PBE predicts that HfTa2Mn2Ga6 (space group Pmmn, orthorhombic) has an energy of formation of -0.2 eV per atom. MACE-MPA-0 (machine-learned potential) gives ordered CdS0.4Se0.2Te0.4 (space group R3m, rhombohedral) (-1% (0001) biaxial strain) an energy relative to the unstrained cell of 1.382 meV/atom and a mean in-plane stress, positive in tension of -0.725 GPa. r²SCAN gives Rb5CuSe3 (space group P-62m) (remark: doubtful) a hole mass (harmonic mean over directions) of 3.031 m_e. LDA gives alpha-MnTe (space group P63/mmc) a volume of 18 Å³ per atom. In the lab, MnTe (P63/mmc) shows a volume of 26.62 Å³/atom (diffraction). LDA gives LiNbO2 (space group P63/mmc) (at 3 GPa) a volume of 9 Å³ per atom. Experiment gives LiNbO2 (P63/mmc) at ambient pressure a volume of 9.66 Å³/atom (diffraction). r²SCAN+rVV10 predicts that W2MoReS8 (space group Pmm2, orthorhombic) has a volume of 18 Å³ per atom. PBEsol gives a sheet of Ta2PdS6 (both in-plane lattice constants changed by +0.5%) a calculated band gap of 0.0 eV. WC predicts that rhombohedral bismuth ferrite (remark: not the ground state) has a density of states within about 0.2 eV of the Fermi level of 0.684 states/eV per atom, a spin polarisation near the Fermi level of -50.09 % and a largest spin moment on one atom of 3.619 μB. Measurements on BiFeO3 (R3c) find an ordered moment of 4.11 μB (rhombohedrally distorted perovskite, single crystal, for Fe). PBEsol gives Heusler ScCu2In (space group Fm-3m) a volume of 16 Å³ per atom. Experimentally, it has a volume of 16.09 Å³/atom (diffraction). r²SCAN predicts that TaRuN2 (space group P-6) has a calculated band gap of 0.0 eV. PBEsol gives TiPtS4 (space group P-3m1, trigonal) a calculated band gap of 0.0 eV. PBEsol gives ordered CdTe0.25S0.25Se0.5 (space group P3m1, trigonal) (-1.5% (0001) biaxial strain) a lattice constant a of 4.254 Å, a lattice constant c of 28.64 Å, a density of 5.678 g/cm³, a mean distance to the nearest neighbour of 2.598 Å, a shortest distance from Cd to its first shell of neighbours of 2.516 Å and a longest distance from Cd to its first shell of neighbours of 2.798 Å. r²SCAN gives triclinic CaGe2O5 (under uniaxial strain of +1.5% in the [010] direction) a hole mass (harmonic mean over directions) of 2.936 m_e. rev-vdW-DF2 predicts that BAs (boron arsenide) (space group P-6m2, hexagonal) has a density of 3.884 g/cm³, a mean distance to the nearest neighbour of 1.956 Å, a lattice constant a of 3.388 Å and a mean distance from the As site to its 3 nearest neighbours of 1.956 Å. In experiments on BAs (F-43m), the density is 5.22 g/cm³. PBEsol gives ordered InGa0.5Al0.5O3 (space group R3, rhombohedral) (+4.5% (10-10) biaxial strain) a volume of 11 Å³ per atom. PBEsol gives PbZnS2 (space group P3m1, trigonal) a volume of 25 Å³ per atom.